DFT results

crystal & symmetry & case & functional & remark & result & expt. \\
\hline
ScGeSbSe4 & R3m & neutral selenium vacancy (V_Se) (next to 3 Sc), 28-atom cell & r2SCAN+rVV10 & - & mean outward shift of the defect site's first shell of neighbours 0.013 Å; largest shift of a host atom 0.293 Å & - \\
Ta7Cr6 & R-3m & (10-11) surface, 12.6 Å film & HSEsol & - & theoretical band gap 0.00 eV & - \\
cubic ZnO2 & - & substitutional magnesium on the zinc site (Mg_Zn), 12.5% Mg & evGW@r2SCAN & - & theoretical widest gap near the Fermi level 6.329 eV; theoretical gap between filled and empty levels 6.329 eV & ZnO2 (Pa-3): band gap = 4.6 eV (nanostructure, optical absorption) \\
Pt5Al intermetallic & P4/mmm & (1 1 0) face, 3.9 Å film & mBEEF & doubtful: it includes the strain energy of another functional's geometry & surface energy 1.96 J/m² & - \\
BSeS & P-1 & - & HSE06+D3(BJ) & - & theoretical widest gap near the Fermi level 2.686 eV; theoretical gap between filled and empty levels 2.686 eV & - \\
Sr2PtZn3Ga4 intermetallic & P-4m2 & neutral gallium vacancy (V_Ga) (site 1 of 3), 30-atom cell, from the pure elements & DFT-LDA & doubtful: it includes the strain energy of another functional's geometry & formation energy 1.25 eV & - \\
CdHg2Zn2Se5 & Imm2 & (100) surface, 8.3 Å film & vdW-DF2 & - & electron affinity 4.44 eV & - \\
WMo3S6Te2 & P-6m2 & - & HISS & - & theoretical gap between filled and empty levels 0.000 eV & - \\